Calculated properties

## CrLiGe2O6 (space group P2_1/c, No. 14)
revPBE results
lattice parameter a: 9.735 Å
b-axis lattice constant: 8.898 Å
unit cell dimension c: 5.472 Å
unit-cell angle β: 102.83 °
lab value: a = 9.792, b = 8.715, c = 5.335 Å (monoclinic pyroxene, low-temperature, 2 K, neutron powder diffraction, on the paper's own axes)

## Au2Lu (space group I4/mmm, No. 139)
r2SCAN results
formation energy: -0.9 eV/atom

## NaCl-type CsH, r2SCAN+rVV10 optimized structure
RPA results
formation energy: -0.3 eV/atom
lab value: formation enthalpy = -54.2 kJ/mol (rock-salt, 298 K)

## Zn4Si2O7(OH)2·H2O (space group Imm2)
r2SCAN+D3 results
formation energy: -1.9 eV/atom
lab value: formation enthalpy = -3865 kJ/mol for Zn4Si2H4O10, or -2.003 eV/atom (298.15 K, melt solution calorimetry)

## hexagonal FeGe (space group P6/mmm, No. 191)
revTPSS results
Fe spin moment: 1.54 Bohr magnetons
lab value: ordered moment = 1.7 μB (hexagonal, for Fe, neutron diffraction)

## BaEr2ZnO5 (space group Pnma)
PBE results
V/N: 14 Å³/atom
lab value: volume = 13.61 Å³/atom (diffraction)

## Mo2N (space group I41/amd)
PBE+U results
lattice parameter a: 4.654 Å
unit cell dimension c: 7.951 Å
lab value: a = 4.21, c = 8.06 Å (tetragonal)

## CuAl2-type Fe2B
BEEF-vdW, with its ensemble's spread results
formation energy: -0.3 eV/atom
lab value: formation enthalpy = -71.2 kJ/mol (tetragonal)

## tetragonal Pb2CsBr5
rVV10 results
formation energy: -1.2 eV/atom

## NbN (space group Fm-3m, No. 225)
PBE0 results
lattice parameter a: 4.380 Å
lab value: a = 4.41 Å (NaCl type (B1))

## Sr4V2O21Se6 (space group Fdd2, No. 43)
MS2 results
V/N: 15 Å³/atom
lab value: volume = 14.90 Å³/atom (296 K, diffraction)

## TiCu2Rb2S4 (space group P4_2/mcm, No. 132), geometry optimized with r2SCAN
DD-r2SCANH with spin-orbit coupling results
theoretical minimum direct energy gap: 3.57 eV

## gamma-PbCsI3
r2SCAN-L results
lattice parameter a: 9.102 Å
b-axis lattice constant: 12.552 Å
unit cell dimension c: 8.490 Å
lab value: a = 8.864, b = 12.484, c = 8.578 Å (295 K, diffraction, on the paper's own axes)

## Ti3Na2O7 (space group P2_1/m, No. 11)
r2SCAN+rVV10 results
remark: the highest of several in any direction
long-wavelength LO phonon frequency ωLO: 963 cm-1

## α-Ti2O3
optB86b-vdW results
magnetic moment: 0.0 μ_B/atom

## Th3P4-type La3Te4
BLYP results
V/N: 35 Å³/atom
lab value: volume = 31.88 Å³/atom (diffraction)

## ZrSeS (space group P3m1)
vdW-DF3-opt2 results
V/N: 24 Å³/atom

## Ca3Fe2Si3O12 (space group Ia-3d)
BLYP results
formation energy: -2.6 eV/atom
lab value: formation enthalpy = -5775 kJ/mol, or -2.9929 eV/atom (andradite, 298 K)

## TiCl4 (space group P21/c)
HSE06+D3 results
theoretical minimum direct energy gap: 4.75 eV

## anatase TiO2 (space group I41/amd)
optB88-vdW results
theoretical minimum direct energy gap: 2.42 eV
lab value: smallest direct gap = 3.5 eV (anatase)

## NaCl
PET-OMat, harmonic, on a structure that the potential relaxed and DFT didn't results
zone-center transverse-optic mode frequency ωTO: 153 cm-1
lab value: zone-centre TO phonon = 164 cm⁻¹ (approximate, single infrared absorption band)

## BiCu3S3 (space group P212121)
revPBE+D3 results
remark: it relaxed far from the starting structure
lattice parameter a: 6.128 Å
b-axis lattice constant: 7.408 Å
unit cell dimension c: 10.397 Å
lab value: a = 6.706 Å (300 K, powder XRD, on the paper's own axes)

## MnSiO3 clinopyroxene
BEEF-vdW results
Mn spin moment: 4.14 Bohr magnetons

## ilmenite TiFeO3
LAK results
theoretical minimum direct energy gap: 0.24 eV

## inyoite (CaB3O3(OH)5·4H2O)
PBE results
bulk modulus B0: 26 GPa

## ZnNa2Ge2Se6 (space group I4/mcm, No. 140)
optB86b-vdW results
lattice parameter a: 7.761 Å
unit cell dimension c: 18.833 Å
lab value: a = 7.757, c = 18.734 Å (293 K, diffraction)

## zinc-blende BP (space group F-43m, No. 216)
B3LYP results
isotropic modulus of rigidity: 173 GPa
Young's modulus (isotropic average): 382 GPa
ν (polycrystalline): 0.106
elastic constant C11: 356 GPa
elastic constant C12: 64.9 GPa
elastic constant C13: 64.9 GPa
lab value: shear modulus = 136 GPa, Young's modulus = 324 GPa, Poisson's ratio = 0.19, C11 = 315 GPa (zincblende), C12 = 100 GPa (293 K)

## Fe2MnSi (space group Fm-3m)
BLYP results
lattice parameter a: 5.667 Å
lab value: a = 5.663 Å (L2_1 full Heusler, 300 K, powder XRD)

## CdSiP2 (space group I-42d)
r2SCAN0 results
lattice parameter a: 5.675 Å
unit cell dimension c: 10.442 Å
lab value: a = 5.678, c = 10.431 Å (chalcopyrite, 298 K)

## orthorhombic IrV
vdW-DF3-opt2 results
V spin moment: 0.00 Bohr magnetons

## Nb3Au (space group Pm-3n)
LDA results
V/N: 17 Å³/atom
lab value: volume = 17.56 Å³/atom (diffraction)

## Ba2RbP5O15 (space group Pc, No. 7)
HSE06 results
lattice parameter a: 8.759 Å
unit cell dimension c: 14.038 Å
unit-cell angle β: 128.57 °